{"compound": "NaLiLaYTe4", "space_group": "P2/m, no. 10", "method": "DFT (PBEsol)", "formation enthalpy [eV per atom]": -1.3}
{"compound": "VO", "space_group": "P4/nmm, no. 129", "system": "+1.5% shear strain between [100] and [001]", "method": "HSEsol", "frequency of the lowest Γ-point optical mode (negative values denote imaginary frequencies) [cm-1]": -165.2}
{"compound": "cubic KTaO3", "system": "+1.2% uniaxial strain along [001]", "method": "DFT (PBEsol)", "orientationally averaged electronic relative permittivity εr,∞": 5.476, "n∞ (orientational average)": 2.340, "Δn (ne − no)": 0.010, "expt.": "unstrained KTaO3 (Pm-3m): electronic permittivity = 4.3 (single crystal, infrared reflectivity), refractive index = 2.229 (single crystal, at 633 nm)"}
{"compound": "YSc2InN", "space_group": "P4/mmm", "system": "+1.5% uniaxial strain along [110]", "method": "HSE12", "cell volume per atom [Å³/atom]": 19}
{"compound": "Pb2CdSe2Te", "space_group": "Cm, no. 8", "method": "DFT-LDA", "remark": "doubtful: the gap is so narrow that the bands may be crossed or inverted", "theoretical band gap [eV]": 0.0}
{"compound": "Pb4CdSTe4", "space_group": "R-3m", "system": "at 8 GPa", "method": "DFT (PBEsol)", "frequency of the lowest Γ-point optical mode (negative values denote imaginary frequencies) [cm-1]": 42.24}
{"compound": "Cs2Li2SeTe", "space_group": "P4mm", "method": "HSE06 hybrid DFT", "theoretical band gap [eV]": 3.1}
{"compound": "Cu4TiTe4", "space_group": "I-42m, no. 121", "system": "+1.5% uniaxial strain along [110], other dimensions held", "method": "r2SCAN meta-GGA", "average nearest-neighbor distance [Å]": 2.577, "smallest first-neighbour distance of copper [Å]": 2.558, "distance from copper to the furthest atom in its first coordination sphere [Å]": 2.873}
{"compound": "Ga2BP3", "space_group": "Cmc21, no. 36", "method": "PBEsol+D3", "cell volume per atom [Å³/atom]": 17}
{"compound": "NaLiGeF6", "space_group": "P312, no. 149", "method": "B3LYP+SOC", "theoretical minimum direct energy gap [eV]": 9.136}
{"compound": "Mg2CdS3", "space_group": "Cc, no. 9", "method": "DFT (PBEsol)", "cell volume per atom [Å³/atom]": 23}
{"compound": "W2Mo4RuIr", "space_group": "Pmmm, no. 47", "method": "DFT (PBEsol)", "cell volume per atom [Å³/atom]": 15}
{"compound": "SrPbCu2P2", "space_group": "P-3m1, no. 164", "system": "on the lattice of SrPbCu2As2", "method": "DFT-LDA", "electronic DOS in a window of about ±0.2 eV centered on the Fermi energy [states/eV per atom]": 0.205}
{"compound": "chalcopyrite-type ZnSiP2", "system": "+1.6% uniaxial strain along [100]", "method": "r2SCAN meta-GGA", "strain energy [meV per atom]": 1.626, "uniaxial stress (tension positive) [GPa]": 1.786}
{"compound": "CsAlH4", "space_group": "F-43m, no. 216", "method": "HSE06 hybrid DFT", "cell volume per atom [Å³/atom]": 22}
{"compound": "B3N2P", "space_group": "I-4m2, no. 119", "system": "+1.5% uniaxial strain along [100]", "method": "GFN1-xTB (tight binding)", "strain energy [meV per atom]": 3.055, "uniaxial stress (tension positive) [GPa]": 8.252}